Calculated properties

When D03 Cu₃Al (+0.75% uniaxial strain along [111]) is calculated with DFT-LDA, the DOS near E_F (about ±0.2 eV) is 0.266 states/eV per atom and the average Fermi velocity is 11.80 10⁵ m/s.

We ran PET-OMat-S (machine-learned potential) on ordered InP₀.₂As₀.₆Sb₀.₂ (R3m, rhombohedral) and found that its compression modulus is 46 GPa.

When GeP2 (Pa-3) is calculated with r²SCAN, the λ_ep is 0.314 and the mean free path of electrons at 300 K is 13.18 nm.

We ran GGA-PBEsol on VWRhNi (Pmmm, orthorhombic) (on the lattice of VWRhPt) and found that its lowest zone-center optical phonon frequency (negative if imaginary) is 115.6 cm-1.

We ran r²SCAN on WHfO₄ (Imm2, orthorhombic) (remark: without LO-TO splitting) and found that its highest optical phonon frequency at Γ is 870 cm-1.

When HfTiGa2 (P4/mmm) is calculated with GGA-PBEsol, the ab-plane electron-phonon resistivity at 300 K is 15.21 μΩ·cm, the e-ph resistivity at 300 K (I ∥ c) is 33.15 μΩ·cm, the λ_ep is 0.479 and the mean free path of electrons at 300 K is 5.661 nm.

When MgCd3SeS3 (Amm2) is calculated with DFT-LDA, the orientationally averaged effective hole mass (harmonic average) is 0.292 m₀, the shear modulus (VRH average) is 17.70 GPa, the Young's modulus (Voigt–Reuss–Hill average) is 48.54 GPa, the highest Γ-point phonon frequency of the simulation cell is 325.1 cm-1, the polycrystalline Poisson's ratio ν (Hill average) is 0.371 and the polycrystalline P-wave velocity is 4.327 km s⁻¹.

When NaSr2InI2Br4 (P1) is calculated with HSE, the calculated band gap is 4.15 eV.

When ordered SiS₀.₅Se₁.₅ (Cm, monoclinic) is calculated with vdW-DF2, the average volume per atom is 30.1 Å³ per atom.

We ran rev-vdW-DF2 on MgGaAl (I4mm) and found that its DOS near E_F (about ±0.2 eV) is 0.391 states/eV per atom and its average Fermi velocity is 11.34 10⁵ m/s.

When Ti6TaSiC4 (P-6m2) is calculated with HSE, the lowest zone-center optical phonon frequency (negative if imaginary) is 36.14 cm-1.

We ran r²SCAN on Pd₂Ga₂Al (P3̄m1, trigonal) and found that its ρ_0λ along c is 17.07 10⁻¹⁶ Ω m².

When YAg₃P (P4mm, tetragonal) is calculated with r²SCAN, the ρ is 7.445 g/cm³, the average distance from each atom to its closest neighbor is 2.676 Å, the cell length a is 3.944 Å, the c is 6.358 Å and the first-shell ⟨d⟩ at the Ag site is 2.707 Å.

When NaBTiO₄ (I4̄, tetragonal) is calculated with r²SCAN, the average volume per atom is 12.6 Å³ per atom.

When CaLaNS (R3m, rhombohedral) is calculated with DFT-LDA, the average volume per atom is 19.6 Å³ per atom.

When PtCoO₂ (R3̄m, rhombohedral) (+1.5% shear strain between [1-100] and [11-20]) is calculated with GGA-PBEsol, the electrical resistivity at 300 K is 3.9 μΩ·cm. In the lab, unstrained PtCoO2 (R-3m) shows a resistivity of 1.82 μΩ cm (in the basal plane, 295 K, ion-beam-patterned bars).

We ran HSE on ZrPtSi₂ (R3̄m, rhombohedral) (remark: without LO-TO splitting) and found that its highest optical phonon frequency at Γ is 350 cm-1.

When BaAgZn₂ (Fm3̄m, cubic) is calculated with DFT-LDA, the DOS near E_F (about ±0.2 eV) is 0.838 states/eV per atom and the average Fermi velocity is 4.334 10⁵ m/s.

We ran rev-vdW-DF2 on CaSrF2 (C2/m) and found that its DOS near E_F (about ±0.4 eV) is 0.459 states/eV per atom.

When Co4AlGa2Ge (Pmmm) is calculated with HSE, the DOS near E_F (about ±0.4 eV) is 0.296 states/eV per atom, the spin polarisation near the Fermi level is -15.81 % and the largest on-site spin moment is 1.072 Bohr magnetons.

When ordered HgS₀.₈Se₀.₂ (I4/mmm, tetragonal) is calculated with r2SCAN+rVV10, the average volume per atom is 21.2 Å³ per atom.

When AgPt2Ga (I4/mmm) (on the lattice of MgPt2Ga) is calculated with r²SCAN, the DOS near E_F (about ±0.2 eV) is 0.241 states/eV per atom, the average Fermi velocity is 10.42 10⁵ m/s, the direction-averaged ω_p is 7.214 eV, the intraband plasma energy for polarisation parallel to the basal plane is 6.420 eV, the ω_p ∥ c is 8.584 eV and the direction-averaged resistivity scaling figure of merit (ρ_0λ) is 10.80 10⁻¹⁶ Ω m².

When B₂NP (P4̄m2, tetragonal) is calculated with r²SCAN, the average volume per atom is 8.7 Å³ per atom.

We ran r²SCAN on Zr2AlC (R-3m) and found that its DOS near E_F (about ±0.2 eV) is 0.294 states/eV per atom, its average Fermi velocity is 5.482 10⁵ m/s, its direction-averaged ω_p is 3.996 eV, its intraband plasma energy for polarisation parallel to the basal plane is 4.624 eV, its ω_p ∥ c is 2.268 eV and its direction-averaged resistivity scaling figure of merit (ρ_0λ) is 18.96 10⁻¹⁶ Ω m².

When SrAg₂PtGe (I4mm, tetragonal) is calculated with r²SCAN, the ab-plane electron-phonon resistivity at 300 K is 31.01 μΩ·cm, the e-ph resistivity at 300 K (I ∥ c) is 16.73 μΩ·cm, the λ_ep is 0.514 and the mean free path of electrons at 300 K is 6.286 nm.

We ran TASK on VCo₃Al₂ (P4/mmm, tetragonal) (+2.4% uniaxial strain along [001]) and found that its DOS near E_F (about ±0.2 eV) is 0.529 states/eV per atom, its spin polarisation near the Fermi level is 78.80 % and its largest on-site spin moment is 1.006 Bohr magnetons.

We ran PET-OMat-S (machine-learned potential) on AlB₂P₃ (P3m1, trigonal) and found that its isotropic average of the lattice thermal conductivity tensor at 300 K is 63.14 W/m·K, its κ_ph(300 K) perpendicular to the c axis is 74.23 W/m·K, its lattice thermal conductivity in the c direction at 300 K is 40.96 W/m·K and its lattice thermal conductivity (κ_xx + κ_yy + κ_zz)/3 at 300 K with one isotope per element is 64.82 W/m·K.

When NbRu₂Ni (P4/mmm, tetragonal) is calculated with HSE, the compression modulus is 282 GPa.

We ran GGA-PBEsol on ordered PbS₀.₂₅Te₀.₇₅ (C2/m, monoclinic) (+1.5% uniaxial strain along [010], other dimensions held) and found that its E_strain is 1.769 meV atom⁻¹ and its uniaxial stress σ (positive in tension) is 1.194 GPa.

We ran r²SCAN on ScAlO₃ (scandium aluminate) (R3c, rhombohedral) and found that its orientationally averaged effective hole mass (harmonic average) is 1.140 m₀.

We ran r²SCAN on Cd₂AgSn (F4̄3m, cubic) and found that its DOS near E_F (about ±0.2 eV) is 0.478 states/eV per atom and its average Fermi velocity is 10.86 10⁵ m/s.

We ran MS1 on RuRh2Al3 (P4/mmm) and found that its calculated band gap is 0.00 eV.